Simulation summary

Task: estimate the r²SCAN result for BaCu2O3 (space group I41/amd).
Answer: current spin polarization along the optimal direction 0.0 %, maximum altermagnetic spin splitting 0.00 eV, average AM spin splitting 0.000 eV and energy of the lowest non-altermagnetic order relative to the lowest altermagnetic order -8.8 meV per magnetic atom

Q: What does HSE06 give for PtScF<sub>6</sub> (space group #2)?
A: The calculated energy band gap is 2.92 eV.

Task: estimate the r²SCAN+rVV10 result for Na<sub>2</sub>CdS<sub>2</sub> (space group #72).
Answer: density 3.20 g/cm³, energy relative to competing phases 47 meV/atom and cohesive energy (E<sub>coh</sub>) 3.01 eV atom⁻¹

Task: estimate the r²SCAN+rVV10 result for LiMnVO<sub>4</sub> (space group #74).
Answer: atomic volume 10.2 Å3/atom
In the lab, LiMnVO4 (Cmcm) shows a volume of 11.45 Å³/atom (297 K, diffraction).